{"formula": "BaLi2O2", "sg": "I41/amd", "xc": "DFT-r2SCAN", "formation energy from the elements [eV per atom]": -2.15}
{"formula": "rhombohedral Cu6Ni", "sg": "No. 148", "xc": "GFN1-xTB (tight binding)", "remark": "without LO-TO splitting", "maximum zone-center phonon frequency (no LO-TO splitting) [cm⁻¹]": 146}
{"formula": "CoCrF6", "sg": "R-3", "xc": "AM05", "remark": "doubtful: the run may have ended in a false, metastable or unconverged electronic or spin state", "density of states within about 0.2 eV of the Fermi energy [states/eV per atom]": 1.081, "electron spin polarization in an energy window around EF [%]": 14.84, "largest local spin magnetic moment μ_spin [μB]": 0.099}
{"formula": "cubic perovskite TiLaO3", "xc": "DFT-r2SCAN", "density of states within about 0.2 eV of the Fermi energy [states/eV per atom]": 0.414}
{"formula": "trigonal ThLi2N2", "sg": "No. 164", "xc": "DFT-r2SCAN", "formation energy from the elements [eV per atom]": -1.21}
{"formula": "trigonal CoAs2O6", "sg": "No. 162", "xc": "optPBE-vdW", "mean atomic volume [A^3/atom]": 10.3}
{"formula": "rhombohedral Pt3Fe", "sg": "No. 166", "case": "on the lattice of MoPt3", "xc": "EAM (force field)", "C44 [GPa]": 32.82, "Poisson's ratio (Hill)": 0.387, "aggregate compressional wave velocity VP [km s⁻¹]": 3.516, "polycrystalline transverse sound velocity [km s⁻¹]": 1.512, "θD from the mean sound velocity [K]": 205.4}
{"formula": "ZnHg5S2Te4", "sg": "P3m1", "xc": "Stillinger-Weber (force field)", "Hill-averaged shear modulus GH [GPa]": 16.51, "Young's modulus (Voigt–Reuss–Hill average) [GPa]": 44.59, "C11 [GPa]": 72.39, "C12 [GPa]": 38.72, "C13 [GPa]": 36.55, "C33 [GPa]": 78.03}
{"formula": "trigonal IrSr6O", "sg": "No. 162", "case": "-0.8% uniaxial strain along [0001]", "xc": "DFT-PBEsol", "mean atomic volume [A^3/atom]": 38.2}
{"formula": "triclinic SnTeS4", "sg": "No. 2", "case": "-1% biaxial strain in the (100) plane", "xc": "r2SCAN+D3(BJ)", "a-axis lattice constant [Å]": 8.246, "b lattice parameter [Å]": 8.181, "c-axis length [Å]": 9.678, "volumetric mass density [g/cm^3]": 4.387, "mean nearest-neighbour distance [Å]": 2.549, "smallest first-neighbour distance of tellurium [Å]": 2.531}
{"formula": "tetragonal CuSrAsF", "sg": "No. 129", "xc": "DFT-PBEsol", "C33 [GPa]": 76.43, "C44 [GPa]": 40.25, "Poisson's ratio (Hill)": 0.296, "aggregate compressional wave velocity VP [km s⁻¹]": 4.358, "polycrystalline transverse sound velocity [km s⁻¹]": 2.347, "θD from the mean sound velocity [K]": 299.7}
{"formula": "tetragonal Mo2TaB2", "sg": "No. 127", "xc": "DFT-PBEsol", "density of states within about 0.2 eV of the Fermi energy [states/eV per atom]": 0.487}
{"formula": "Y2FeC", "sg": "Immm", "case": "spins ferromagnetic", "xc": "DFT-r2SCAN", "density of states within about 0.4 eV of the Fermi energy [states/eV per atom]": 0.598, "electron spin polarization in an energy window around EF [%]": -6.21, "largest local spin magnetic moment μ_spin [μB]": 2.131}
{"formula": "cubic Ni7Mo", "sg": "No. 225", "xc": "DFT-r2SCAN", "density of states within about 0.2 eV of the Fermi energy [states/eV per atom]": 1.030, "electron spin polarization in an energy window around EF [%]": -33.18, "largest local spin magnetic moment μ_spin [μB]": 0.893}
{"formula": "rhombohedral MgGaInSe4", "sg": "No. 160", "xc": "SCAN+rVV10", "remark": "doubtful: the gap is so narrow that the bands may be inverted", "harmonic mean of the directional hole effective masses [m0]": 0.344}
{"formula": "Sr2SiGeH12", "sg": "R-3m", "case": "+1.2% biaxial strain in the (0001) plane", "xc": "SOGGA", "remark": "doubtful", "harmonic mean of the directional hole effective masses [m0]": 0.598}
{"formula": "rhombohedral TlSbTe2", "sg": "No. 160", "xc": "PBE0", "calculated band gap Eg [eV]": 1.16}
{"formula": "orthorhombic SnIn2Te", "sg": "No. 31", "xc": "v2-sregTM", "density of states within about 0.2 eV of the Fermi energy [states/eV per atom]": 0.072}
{"formula": "Sb2S3", "sg": "P21/m", "xc": "PET-MAD-S 1.6+D3(BJ) (machine-learned potential)", "mean atomic volume [A^3/atom]": 25.2, "experiment": "Sb2S3 (Pnma): volume = 24.30 Å³/atom (diffraction)"}
{"formula": "trigonal ordered Hg0.5Cd0.5S0.5Se0.5", "sg": "No. 156", "xc": "PET-OMat-S (machine-learned potential)", "lowest optical phonon frequency at Γ (imaginary shown as negative) [cm⁻¹]": 23.18}
{"formula": "SnGeSi8", "sg": "Imm2", "case": "+2% uniaxial strain along [001], other dimensions held", "xc": "DFT-PBEsol", "calculated smallest valence-to-conduction band gap at the same k-point [eV]": 0.232}
{"formula": "C4Cl2F6Te", "sg": "C2/c", "xc": "AM05", "conduction-band effective mass [m0]": 3.80}
{"formula": "tetragonal Hf2Ca3S7", "sg": "No. 139", "xc": "SCAN+rVV10", "harmonic mean of the directional hole effective masses [m0]": 0.667}
{"formula": "cubic Al2Rh", "sg": "No. 225", "xc": "rMS-RPBEl", "mean atomic volume [A^3/atom]": 16.7}